Simulation summary

At the DFT-PBEsol level, a (11-20)-oriented surface of SrCa3O4 (R-3m) (6.9 Å thick) shows an electron affinity (EA) of 1.36 eV.

According to HSE06@PBE, a (0001)-oriented surface of layered hexagonal aluminum nitride (6.3 Å thick) has an electron affinity (EA) of 1.91 eV. As measured, AlN (wurtzite, P63mc) has an electron affinity of 1.9 eV (298 K).

At the PBE+D3(BJ) level, a two-dimensional (2D) nanosheet of SnGeS2Se2 (Pm) (2 ML) shows a calculated bandgap of 0.21 eV.

According to rev-vdW-DF2, magnesium on the lithium site in ferroelectric lithium tantalate (1 out of 8) (remark: doubtful: it includes the strain energy of another functional's geometry) has a substitution energy E_sub of 0.26 eV.

At the SevenNet-0 (machine-learned potential) level, In2GaAl3P3N3 (Cm) shows an isotropic aggregate VP of 5.397 km/s, a transverse acoustic velocity vT in polycrystalline form of 2.647 km/s and a θD from elastic constants of 343.4 K.

At the DFT-PBE level, platinum on the copper site (site 2 of 2) in Cu2TlInSe4 (I-4) (1 out of 8) shows an a-axis lattice constant of 5.919 Å, a lattice parameter c of 12.06 Å, an average of the 4 shortest interatomic distances from the doping site of 2.473 Å and a ΔV_atom/V_atom of 1.093 %.

At the DFT-PBEsol level, a sheet of Hf3S5Se shows a valence band maximum below the vacuum level of 6.12 eV.

At the HSE06@PBE level, a thin film exposing the (11-20) face of In2GaAs3 (approx. thickness: 11 Å, orientation: {110} (parent cubic basis), substitution: N for outermost As) shows a calculated minimum vertical band gap of 0.354 eV.

At the HSEsol level, a (10-11)-oriented surface of corundum-type indium oxide (R-3c) (9.2 Å thick) shows a valence band maximum below the vacuum level of 7.82 eV. Experiment gives In2O3 (Ia-3) an ionisation energy of 8.15 eV.

According to PET-MAD-S 1.6 (machine-learned potential), InSc2N3 (I4/mmm) has an average volume per atom of 11.8 A^3/atom.

According to DFT-PBE, TiWO5 (Pmn21) has an average electron effective mass of 0.84 m_e.

According to rigid-ion Morse (force field), monoclinic ZrO2 (P21/c) has an average volume per atom of 11.8 A^3/atom. As measured, ZrO2 (P21/c) has a volume of 11.73 Å³/atom (298 K, diffraction).